{"compound": "trigonal Mn-Fe-Pt compound MnFePt", "space_group": "P3m1", "method": "SevenNet-0 (machine-learned potential)", "remark": "not the ground state", "volume [Å³/atom]": 12.6}
{"compound": "CoAgSi2", "space_group": "Pmn21", "method": "PBE", "volume [Å³/atom]": 15.2}
{"compound": "cubic tungsten oxide WO3", "space_group": "Pm-3m", "system": "biaxial ε∥ = -0.75%, (001) plane", "method": "PBE", "volume [Å³/atom]": 13.8, "observed": "unstrained WO3 (P21/c): volume 13.24 Å³/atom (diffraction)"}
{"compound": "monoclinic tantalum tungsten molybdenum nitride Ta2W2MoN5", "space_group": "C2", "method": "PET-OMat-S (machine-learned potential)", "volume [Å³/atom]": 10.6}
{"compound": "FeSi-type MnSi", "system": "ε_[110] = +3%, uniaxial", "method": "PBE", "volume [Å³/atom]": 11.8, "observed": "unstrained MnSi (P213): volume 11.82 Å³/atom (diffraction)"}
{"compound": "MoAl2", "space_group": "I4/mmm", "method": "PBEsol", "volume [Å³/atom]": 15.1}
{"compound": "InCu7O4", "space_group": "P2/m", "method": "PBE", "volume [Å³/atom]": 14.7}
{"compound": "fcc Ag", "method": "PBE", "volume [Å³/atom]": 17.8, "observed": "volume 16.87 Å³/atom (diffraction)"}
{"compound": "ZrCl4", "space_group": "P2/c", "method": "PBE+D3(BJ)", "volume [Å³/atom]": 27.2, "observed": "volume 27.82 Å³/atom (diffraction)"}
{"compound": "Cs2AgSbBr6 double perovskite", "space_group": "Fm-3m", "system": "-3% biaxial strain in the (001) plane", "method": "PET-OMat-S (machine-learned potential)", "volume [Å³/atom]": 35.8}
{"compound": "monoclinic Pt-Cu compound Pt3Cu5", "space_group": "P2/m", "method": "EAM (force field)", "volume [Å³/atom]": 12.3}
{"compound": "rhombohedral ordered InP0.375As0.625", "space_group": "R3m", "method": "RPBE", "volume [Å³/atom]": 29.7}
{"compound": "hexagonal zirconium copper germanide Zr3Cu4Ge2", "space_group": "P-62m", "method": "SevenNet-0 (machine-learned potential)", "volume [Å³/atom]": 16.1}
{"compound": "ZB InP", "method": "PET-OMAD-S (machine-learned potential)", "volume [Å³/atom]": 25.4, "observed": "volume 25.27 Å³/atom (diffraction)"}
{"compound": "AgSb2Au", "space_group": "Cmmm", "system": "at 1.5 GPa", "method": "LDA", "volume [Å³/atom]": 21.2}
{"compound": "monoclinic Ge2HfSi2Zr", "space_group": "C2", "method": "PBE", "volume [Å³/atom]": 17.3}
{"compound": "SnSb2Te4", "space_group": "R-3m", "system": "-3.6% uniaxial strain along [11-20]", "method": "rev-vdW-DF2", "volume [Å³/atom]": 32.2, "observed": "unstrained SnSb2Te4 (R-3m): volume 31.94 Å³/atom (diffraction)"}
{"compound": "trigonal ordered Al0.5Ga0.5P", "space_group": "P3m1", "system": "biaxial ε∥ = +2%, (0001) plane", "method": "PET-MAD-S 1.6 (machine-learned potential)", "volume [Å³/atom]": 21.1}
{"compound": "rhombohedral Cd2Hg2S3Se", "space_group": "R3m", "method": "Stillinger-Weber (force field)", "volume [Å³/atom]": 25.7}
{"compound": "Co3Pd", "space_group": "Imm2", "method": "MEAM (force field)", "volume [Å³/atom]": 12.4}
{"compound": "orthorhombic GeNi2Ti", "space_group": "Pmmn", "method": "PBE", "volume [Å³/atom]": 12.8}
{"compound": "8H-CSi", "system": "biaxial ε∥ = +3%, (10-10) plane", "method": "EDIP (force field)", "volume [Å³/atom]": 10.8, "observed": "unstrained CSi (8-layer polytype, P63mc): volume 10.34 Å³/atom (diffraction)"}
{"compound": "CdSnF6", "space_group": "R-3", "system": "+1.5% biaxial strain in the (0001) plane", "method": "LDA", "remark": "doubtful: it relaxed to a cell whose proportions differ from the given one's by over 8%", "volume [Å³/atom]": 13.4, "observed": "unstrained CdSnF6 (R-3): volume 15.06 Å³/atom (diffraction)"}
{"compound": "Zr2Fe3Ga", "space_group": "P63/mmc", "system": "+2.4% biaxial strain in the (10-10) plane", "method": "PBEsol", "volume [Å³/atom]": 14.7}